First-principles data

Compound & Symmetry & Case & measured & Functional & Formation energy [eV/atom] \\
\hline
Ba$_3$Bi$_3$In & #63 & non-spin-polarized & - & DFT-r2SCAN & -0.98 \\
In5Ge3 & P3m1 & - & - & DFT-r2SCAN & 0.01 \\
B$_2$Mg$_2$Rh$_5$V & #127 & - & - & DFT-r2SCAN & -0.59 \\
FeV & #140 & - & - & DFT-r2SCAN & 0.25 \\
NbScSe$_4$ & #164 & - & - & r²SCAN+rVV10 & -1.13 \\
C$_3$PY$_5$ & #63 & - & - & DFT-r2SCAN & -0.75 \\
AlCo$_3$Zr$_2$ & #166 & - & - & DFT-r2SCAN & -0.33 \\
MnVO2 & R-3m & - & - & r²SCAN+U & -2.05 \\
NiIr2O6 & P321 & - & - & DFT-r2SCAN & -0.92 \\
BiNi$_2$Si$_2$Ti & #99 & - & - & DFT-r2SCAN & -0.41 \\
CrNb$_2$O$_3$ & #123 & - & - & DFT-r2SCAN & -2.05 \\
LaNiSb & #216 & - & - & HSEsol & -1.05 \\
B$_4$C$_2$O$_{12}$Sb$_2$ & #14 & - & - & r²SCAN+rVV10 & -1.86 \\
Ag$_2$CuO$_4$Sb & #2 & - & - & r²SCAN+rVV10 & -0.76 \\
CCaTi & #129 & - & - & DFT-r2SCAN & -0.61 \\
LiMgN$_5$Ta$_2$Zn & #9 & - & - & DFT-r2SCAN & -1.07 \\
CoGa$_2$Se$_3$ & #194 & - & - & r²SCAN+rVV10 & -0.41 \\
Nb$_3$Si & #63 & non-spin-polarized & - & DFT-r2SCAN & -0.45 \\
AlO$_5$RhZr & #14 & - & - & DFT-r2SCAN & -2.67 \\
Ti4MnInGa2 & Pmmm & - & - & DFT-r2SCAN & -0.34 \\
CuO$_3$Sn$_2$ & #2 & - & - & r²SCAN+rVV10 & -1.17 \\
Ir$_3$Mn$_5$ & #65 & - & - & DFT-r2SCAN & -0.42 \\
rutile hafnium oxide & #136 & - & HfO2 (P21/c): formation enthalpy -1145 kJ/mol (298 K, Barin thermochemical tables) & r²SCAN+rVV10 & -3.81 \\
O$_7$Ru$_2$Ti & #52 & - & - & r²SCAN+rVV10 & -1.74 \\
B$_2$BiHf$_2$ & #187 & - & - & DFT-r2SCAN & -0.58 \\
SSb$_4$Se$_5$ & #166 & - & - & r²SCAN+rVV10 & -0.27 \\
CuLaSiTe$_4$ & #35 & - & - & r²SCAN+rVV10 & -0.72 \\
TiTe$_3$ (titanium tritelluride) & #11 & non-spin-polarized & - & r²SCAN+rVV10 & -0.58 \\
Ba$_2$GaO$_3$ & #4 & - & - & DFT-r2SCAN & -2.50 \\
GeSiN2S & C2 & - & - & r²SCAN+rVV10 & -0.69 \\
O$_4$RuZr & #10 & - & - & DFT-r2SCAN & -2.41 \\
Cu3Au-type Ni$_3$Pt & - & - & - & DFT-r2SCAN & -0.09 \\